Q: What does PBEsol give for monoclinic Li2YSbTe4 [P2/m, monoclinic] (remark: doubtful)?
A: The ε(0) is 52.

Task: estimate the HSE06 result for trigonal ordered Ba0.5Ca0.5AuBi [P-3m1, trigonal] (constrained to the BaCaAu2Sb2 lattice) (remark: without LO-TO splitting).
Answer: highest-frequency Γ mode without LO–TO splitting 190 1/cm

Q: What does evGW0@PBEsol give for tetragonal Cs2KZrOH5 [I4mm, tetragonal]?
A: The calculated bandgap is 4.6 eV.

In experiments on unstrained In2Te3 (high-temperature, sphalerite, F-43m), the band gap is 1.04 eV (298 K).
Task: estimate the HSEsol result for Bi2Te3-type In2Te3 [R-3m] (-2.4% uniaxial strain along [0001]).
Answer: calculated bandgap 0.0 eV

Q: What does MEAM (force field) give for cubic Pt3Al?
A: The volume per atom is 14 Å³ per atom.

Q: What does r²SCAN+rVV10 give for tetragonal HfMoNiSi2 [I-4m2, tetragonal]?
A: The volume per atom is 15 Å³ per atom.

Q: What does r2SCAN give for rhombohedral YNiSi2 [R-3m, rhombohedral]?
A: The mean density of states in a window of roughly ±0.2 eV centred on E_F is 0.296 states/eV per atom, the Fermi-surface average of v_F is 6.506 10⁵ m/s, the orientationally averaged unscreened plasma frequency is 4.653 eV, the basal-plane Drude plasma energy ħω_p is 4.813 eV, the c-axis Drude plasma frequency is 4.316 eV and the direction-averaged resistivity scaling figure of merit (ρ_0λ) is 15.72 10⁻¹⁶ Ω m².

Task: estimate the DD-r²SCANH result for orthorhombic ordered ZnS0.8Te0.2 [Imm2, orthorhombic].
Answer: calculated bandgap 2.6 eV

Q: What does SCAN give for triclinic RbCdSbBr3Cl3 [P1, triclinic] (+1.6% strain along [100], no Poisson relaxation)?
A: The calculated E_g^dir is 3.409 eV.

Experimentally, unstrained TaNO (P21/c) has a highest zone-centre phonon of 835 cm⁻¹ (powder, Raman at ambient conditions).
Task: estimate the r2SCAN result for baddeleyite-type TaNO ((010)-plane biaxial strain: +0.8%) (remark: without LO-TO splitting).
Answer: highest-frequency Γ mode without LO–TO splitting 841 1/cm

Measurements on SnO2 (P42/mnm) find a band gap of 3.5 eV (n-type electrode).
Task: estimate the HSE06 result for cassiterite (stannic oxide) ((100)-plane biaxial strain: +1.5%).
Answer: calculated bandgap 2.7 eV

Q: What does PBEsol give for hexagonal CsZnSb [P-6m2, hexagonal]?
A: The C13 is 7.50 GPa, the C33 is 39.60 GPa, the C44 is 11.67 GPa, the ν_H is 0.232, the longitudinal wave speed c_L in a polycrystal is 3.175 km s⁻¹ and the transverse acoustic velocity v_T in polycrystalline form is 1.876 km s⁻¹.